Formula	Space group	Case	Functional	Remark	Result	experiment
La4O4SeS	C2/m	-	PET-OMAD-S (machine-learned potential)	-	polycrystalline shear modulus in the Voigt-Reuss-Hill approximation 38.66 GPa; E<sub>VRH</sub> 102.5 GPa; highest zone-center phonon frequency of the computed cell 416.1 cm^-1; energy relative to the composition-weighted average of La<sub>2</sub>O<sub>2</sub>S and La<sub>2</sub>O<sub>2</sub>Se in their P-3m1 forms 1.921 meV per atom; isotropic Poisson ratio (VRH) 0.325; v<sub>L</sub> (polycrystal) 4.954 km/s	-
SrLi	Pm-3m, #221	-	DFT-PBEsol	-	electron-phonon resistivity at 300 K 14.8 uOhm cm	-
Ca2PI	R-3m	at 8 GPa	r2SCAN+D4	-	atomic volume 25.3 Å3/atom	Ca2PI (R-3m) at ambient pressure: volume 29.75 Å³/atom (diffraction)
InAlN2	R3m	+1% biaxial strain in the (0001) plane	DFT-PBEsol	-	strain perpendicular to the (0001) plane -0.514 %	-
zincblende boron monophosphide	-	under an applied pressure of 5 GPa	DFT-PBE	-	electron effective mass m* 0.31 m_e	BP (zincblende, F-43m) at ambient pressure: electron mass 0.67 m_e (300 K)
GaAl<sub>2</sub>N<sub>2</sub>As	I-4m2, #119	-	DFT-PBEsol	-	atomic volume 14.1 Å3/atom	-
ScPbSe<sub>2</sub>	P4/mmm, #123	-	LAK	doubtful: it includes the strain energy of another functional's geometry	energy relative to the composition-weighted average of ScSe and PbSe in their Fm-3m forms 232.9 meV per atom	-
Rb<sub>2</sub>PdC<sub>2</sub>	P-3m1, #164	-	HSE06@PBE	-	calculated E<sub>g</sub>^dir 2.501 eV	smallest direct gap 2.77 eV (powder, diffuse reflectance)
rocksalt calcium monosulfide	-	-2% strain applied along the [001] axis	MACE-MPA-0+D3(BJ) (machine-learned potential)	-	atomic volume 22.2 Å3/atom	unstrained CaS (Fm-3m): volume 23.03 Å³/atom (diffraction)
Ti<sub>2</sub>PtAl	P3m1, #156	-	PET-MAD-S 1.6 (machine-learned potential)	-	atomic volume 16.0 Å3/atom	-
CsCl-type RhIn	-	-	DFT-PBEsol	without LO-TO splitting	highest-frequency Γ mode without LO–TO splitting 179 cm^-1	-
Sr<sub>2</sub>PBr	R-3m, #166	-	DFT-PBEsol	-	elastic modulus C<sub>13</sub> 19.93 GPa; elastic modulus C<sub>33</sub> 46.90 GPa; elastic modulus C<sub>44</sub> 19.81 GPa; isotropic Poisson ratio (VRH) 0.243; v<sub>L</sub> (polycrystal) 3.952 km/s; polycrystalline shear wave velocity 2.301 km/s	-
HfV<sub>2</sub>N<sub>3</sub>	P-3m1, #164	-	DFT-PBEsol	-	formation energy from the elements -1.33 eV/atom	-
B2 cobalt monoaluminide	Pm-3m, #221	-	AM05	doubtful	average Fermi velocity 3.264 10⁵ m/s	-
MgCdSe2	P3m1	-	DFT (LDA)	-	electron effective mass m* 0.12 m_e	-
Zr2N2S	P-3m1	-	DFT (r2SCAN)	-	atomic volume 14.6 Å3/atom	volume 14.43 Å³/atom (diffraction)